Q: What does r2SCAN give for the (001) surface plane of cubic thorium dodecaboride [Fm-3m] (d_slab = 7.6 Å) (remark: doubtful: the average over energy may be far from the value at the Fermi level itself, and can even change the other way)?
A: The density of states within about 0.2 eV of the Fermi level is 0.379 states/eV per atom.

Task: estimate the PBEsol result for a freestanding sheet of antimony selenide.
Answer: ionization potential 5.25 eV

Task: estimate the r2SCAN result for LuSc3Ga2Al2O12 [R3].
Answer: volume 10.3 Å³ per atom

Task: estimate the r2SCAN result for tetragonal barium iron tantalate [P4/mmm] (remark: not the ground state).
Answer: lattice constant a 4.027 Å, lattice constant c 8.314 Å, density 7.481 g/cm³, mean distance to the nearest neighbour 2.148 Å and mean distance from Fe to its 6 nearest neighbours 2.073 Å

Task: estimate the PBE result for a neutral Pt vacancy in FePt2Hg [P4/mmm] (32-atom cell, from the pure elements).
Answer: defect formation energy 1.37 eV

Q: What does PBEsol give for the (110) surface of CrCo2Al [Fm-3m] (8.0 Å film) (remark: doubtful)?
A: The work function is 4.95 eV.

Q: What does rev-vdW-DF2 give for a freestanding sheet of trigonal ordered Hf0.25Zr0.75Se2 [P-3m1] (1-layer)?
A: The theoretical band gap is 0.38 eV.

Q: What does PBEsol give for orthorhombic NaLi2S3 [Amm2]?
A: The density is 1.994 g/cm³, the mean distance to the nearest neighbour is 2.405 Å, the lattice constant a is 5.027 Å, the lattice constant b is 12.37 Å, the lattice constant c is 7.124 Å and the mean distance from Na to its 6 nearest neighbours is 2.731 Å.

Task: estimate the PBEsol result for the (10-11) surface of BaCd2Sb2 [P-3m1] (11.0 Å film).
Answer: theoretical band gap 0.48 eV

Q: What does PBE+D3(BJ) give for a freestanding sheet of monoclinic SnPtSe4 [C2/m] (1-layer)?
A: The energy of formation is -0.26 eV per atom.

Q: What does HSE03 give for neutral Zn on the N site (site 5 of 6) in monoclinic ZnAl6SiN8 [Pm] (periodic cell with 32 atoms)?
A: The theoretical widest gap near the Fermi level is 1.698 eV, the theoretical gap between filled and empty levels is 0.879 eV, the net spin moment of the cell is 1 μB and the largest spin moment on one atom is 0.070 μB.

Task: estimate the HSE06@PBE result for the (100) surface plane of orthorhombic AlGa2N3 [Imm2] (d_slab = 7.9 Å).
Answer: ionization potential 6.48 eV

Task: estimate the PBEsol result for cubic Fe4HfMnO8 [F-43m] (remark: not the ground state).
Answer: net moment 1.47 μB per atom

Task: estimate the PBEsol result for Ta2WMoP4 [Cm].
Answer: density of states within about 0.4 eV of the Fermi level 0.400 states/eV per atom

Task: estimate the PBE+D3 result for the (001) surface plane of cristobalite-type germanium dioxide [P4_12_12] (d_slab = 9.0 Å).
Answer: surface energy 1.50 J/m²

Task: estimate the r2SCAN result for tetragonal SrCuNiAs2 [I-4m2].
Answer: density of states within about 0.4 eV of the Fermi level 0.380 states/eV per atom

As measured, WS2 (R3m) has an ionisation energy of 5.74 eV (film, 1 layer).
Task: estimate the rev-vdW-DF2 result for a sheet of 3R-WS2 [R3m] (1 layer).
Answer: ionization potential 5.93 eV

Task: estimate the PBE result for the (11-20) surface plane of trigonal LaErO3 [P3m1] (d_slab = 3.8 Å).
Answer: ionization potential 4.04 eV

Task: estimate the HSE06@PBE result for a thin (110)-oriented layer of mercury telluride (around 7 angstroms thick, outermost tellurium swapped out for sulfur).
Answer: electron affinity 5.25 eV

Task: estimate the RPBE result for the (010) surface plane of monoclinic HfSnO4 [P2_1/m] (d_slab = 5.2 Å).
Answer: theoretical band gap 1.93 eV

As measured, SnO (P4/nmm) has a = 3.796 Å (litharge type (B10)) and a density of 6.446 g/cm³ (tetragonal).
Q: What does PBE+D3(BJ) give for α-tin monoxide [P4/nmm]?
A: The lattice constant a is 3.838 Å, the lattice constant c is 4.746 Å, the density is 6.400 g/cm³, the mean distance to the nearest neighbour is 2.243 Å and the mean spacing of the layers is 4.747 Å.

Task: estimate the HSE06@PBE result for the (010) surface plane of monoclinic ordered Sn0.2Ge0.8Se0.4Te0.6 [Cm] (d_slab = 8.2 Å).
Answer: theoretical band gap 1.00 eV

Q: What does PBEsol give for the (11-20) surface plane of rhombohedral AuAg6 [R-3] (d_slab = 7.6 Å)?
A: The density of states within about 0.2 eV of the Fermi level is 0.251 states/eV per atom.

Task: estimate the vdW-DF-cx result for a freestanding sheet of rhombohedral NbSSe [R3m] (N = 2 layers).
Answer: density of states within about 0.2 eV of the Fermi level 0.914 states/eV per atom